Calculated properties

[GGA-PBEsol] MgZnO2 [Pmc21], (010) surface, 16.8 Å film: calculated lowest direct bandgap = 1.635 eV [measured: MgZnO2 (alloy, P63mc): band gap 4.5 eV (film)]